Computed values

With hybrid DFT (HSE06), we obtain for CuZn2AlSe4 (I-4, tetragonal) a calculated band-gap energy of 2.20 eV.
Calculations on inverse spinel Zn2SnO4 (Imma, orthorhombic) with hybrid DFT (HSE06) yield a calculated band-gap energy of 2.84 eV.
Calculations on DyNiIn (P-62m, hexagonal) with DFT (r2SCAN) (remark: 4f levels left out) yield a calculated band-gap energy of 0.00 eV.
With hybrid DFT (HSE06), we obtain for SrPbO2 (C2/c, monoclinic) a calculated band-gap energy of 2.24 eV.
Calculations on TbMoO4Cl (C2/m, monoclinic) with hybrid DFT (HSE06) (remark: 4f levels left out) yield a calculated band-gap energy of 3.98 eV.
Calculations on TiFe14Si (Cmmm, orthorhombic) with DFT (r2SCAN) yield a calculated band-gap energy of 0.00 eV.
With r²SCAN+rVV10, we obtain for HfZn (Pm-3m, cubic) a calculated band-gap energy of 0.00 eV.
Calculations on CdGa4Sb4Se (Imm2, orthorhombic) with r²SCAN+rVV10 yield a calculated band-gap energy of 0.47 eV.
Calculations on Ca2AgO3 (C2/m) with hybrid DFT (HSE06) yield a calculated band-gap energy of 1.39 eV.
Calculations on CaSnF4 (P4/mmm, tetragonal) with hybrid DFT (HSE06) yield a calculated band-gap energy of 4.53 eV.
With DD-RSH-CAM with spin-orbit coupling, we obtain for CsCuZrS3 (Cmcm, orthorhombic) a calculated band-gap energy of 1.94 eV. In the lab, it shows a band gap of 1.42 eV (diffuse reflectance).
Calculations on Sr5P8 (C2/m, monoclinic) with r²SCAN+rVV10 yield a calculated band-gap energy of 1.41 eV.